Calculated properties

With r2SCAN+U+rVV10, we obtain for Mn2WO6 (P6322) a total magnetic moment per atom of 0.2 μB per atom.
With DFT (r2SCAN), we obtain for Rb3As (P63/m) a total magnetic moment per atom of 0.0 μB per atom.
With DFT (r2SCAN), we obtain for TiO2 (P42/nmc) a calculated bandgap energy of 2.9 eV. Measurements on TiO2 (anatase, I41/amd) find a band gap of 3.2 eV (bulk value).
Calculations on Cs7Th6Cl31 (R-3) with r2SCAN+rVV10 yield a formation enthalpy of -2.5 eV atom⁻¹.
With hybrid DFT (HSE06), we obtain for monoclinic Ba₂LaTaO₆ (P2₁/c, monoclinic) a calculated bandgap energy of 5.1 eV.
Calculations on Sc2TiPdPt4 (P4/mmm) with DFT-PBE yield a formation enthalpy of -1.0 eV atom⁻¹.
Calculations on MgZrN2 (I41/amd) with DFT (r2SCAN) yield a theoretical density of 5.21 g/cc, a formation energy ΔEcp relative to the most competing phases of -112 meV/atom and a crystal binding energy relative to isolated atoms of 5.85 eV atom⁻¹.
With r2SCAN+U, we obtain for rhombohedral GaMoF₆ (R3̄, rhombohedral) a theoretical density of 4.56 g/cc and a formation energy ΔEcp relative to the most competing phases of -5 meV/atom.
With DFT (r2SCAN), we obtain for rhombohedral Sc₄Zr₃O₁₂ (R3, rhombohedral) a modulus of rigidity of 82 GPa and an elastic modulus (E) of 216 GPa.
Calculations on monoclinic BiBO₃ (Cc, monoclinic) with hybrid DFT (HSE06) yield a calculated Eg^dir of 4.88 eV.
Calculations on tetragonal CrOF (I4₁md, tetragonal) with r2SCAN+rVV10 yield a volume per atom of 12 Å^3/atom.
Calculations on orthorhombic Li₅Al₃Mo₂O₁₀ (Cmc2₁, orthorhombic) with r2SCAN+U yield a formation enthalpy of -2.6 eV atom⁻¹.
With r2SCAN+U, we obtain for CsNiO2 (P-1) a theoretical density of 4.26 g/cc.
With DFT-PBE, we obtain for rhombohedral NaBiTe₂ (R3̄m, rhombohedral) a calculated bandgap energy of 1.0 eV.
With DFT (r2SCAN), we obtain for K7Mn2O6Br3 (P-6) a maximum atomic magnetic moment μ_max of 2.40 μ_B, a magnetic polarization J of 0.00 T and an energy of the lowest non-ferromagnetic order relative to the ferromagnetic state of -171 meV per magnetic atom.
Calculations on cubic Li₃VO₄ (P4̄3n, cubic) with r2SCAN+U yield a calculated Eg^dir of 3.91 eV. When Li3VO4 (Pmn21) is measured, the optical gap is 3.87 eV (single crystal, UV-visible transmission edge).
Calculations on orthorhombic Ba₃Ag₂AuBi₃ (Cmcm, orthorhombic) (ISPIN = 1) with DFT (r2SCAN) yield a volume per atom of 33 Å^3/atom.
Calculations on cubic NaLiBa₂F₆ (Fm3̄m, cubic) with r2SCAN0 yield a calculated Eg^dir of 9.73 eV, a theoretical density of 5.20 g/cc and a formation energy ΔEcp relative to the most competing phases of 44 meV/atom.
With DFT-PBE, we obtain for monoclinic RbTaB₂O₆ (Cm, monoclinic) a volume per atom of 15 Å^3/atom.
With DFT (r2SCAN), we obtain for orthorhombic La₂SnO₂S₃ (Pnma, orthorhombic) a proportion of oxygen p states at the valence band edge of 21 %.
With r2SCAN+rVV10, we obtain for Ag3Zn2Cl10 (R-3) a formation enthalpy of -0.8 eV atom⁻¹.
With DFT (r2SCAN), we obtain for tetragonal RbNaFe₂O₄ (I4̄, tetragonal) a calculated Eg^dir of 2.53 eV.
With DFT (r2SCAN), we obtain for triclinic KB₄F₁₃ (P1, triclinic) a volume per atom of 13 Å^3/atom.
Calculations on cubic Ba₂CoWO₆ (Fm3̄m, cubic) with constrained RPA (on PBEsol's bands without spin) yield a cRPA Hubbard U for the frontier d bands of 3.0 eV, a Hund's exchange JH of the frontier d bands from constrained RPA of 0.50 eV, a cRPA U/W ratio of the frontier d bands of 1.63 and an energy cost of moving an electron between two ions divided by the hopping broadening of its orbitals of 2.08.
With hybrid DFT (HSE06), we obtain for AgCuO (I4/mmm) (no spin) a volume per atom of 16 Å^3/atom.
With DFT (r2SCAN), we obtain for CaO2 (Pnma) a volume per atom of 12 Å^3/atom.
With DFT-PBE, we obtain for cubic CeRh₃ (Pm3̄m, cubic) a total magnetic moment per atom of 0.0 μB per atom.
With DFT (r2SCAN), we obtain for monoclinic AcNpO₄ (P2₁/c, monoclinic) a bulk modulus K of 119 GPa.
Calculations on hexagonal FeNiP (P6̄2m, hexagonal) with DFT-PBE yield a total magnetic moment per atom of 0.4 μB per atom.
Calculations on orthorhombic KNi₄Se₄ (Cmmm, orthorhombic) with DFT (r2SCAN) yield a theoretical density of 4.88 g/cc, a formation energy ΔEcp relative to the most competing phases of 40 meV/atom, a crystal binding energy relative to isolated atoms of 3.77 eV atom⁻¹ and a total density of states (TDOS) at EF of 0.62 per eV per atom.
With r2SCAN+rVV10, we obtain for tetragonal LiV₂O₂F (I4/mmm, tetragonal) a volume per atom of 9 Å^3/atom.
Calculations on monoclinic Mn₂TaAs₂F₃ (Cm, monoclinic) (element: Mn) with r2SCAN+U+V (U and V by linear response) yield a largest magnetic moment on any atom calculated with r2SCAN+U+V of 4.29 μ_B.